Compound; Space group; Case; Theory; Remark; Result; experiment
Rh3ScSi7; R-3c, rhombohedral; -; r2SCAN; -; N(E) within ~0.4 eV of E_F 0.192 states/eV per atom; -
Sn2Zn; Fm-3m, cubic; neutral Sn-site vacancy, 24-site supercell; HSE06; doubtful; N(E) within ~0.4 eV of E_F 0.380 states/eV per atom; -
VSnS4; Imma; -; PBEsol; -; lowest optical phonon frequency at Γ (imaginary shown as negative) -138.2 cm⁻¹; -
M-yttrium tantalate; -; -; HSE06; -; "a-axis lattice constant 6.966 Å; lattice parameter b 10.96 Å; unit-cell parameter c 5.048 Å; conventional unit-cell parameter β 130.5 °"; b = 10.922 Å (powder X-ray diffraction, on the paper's own axes)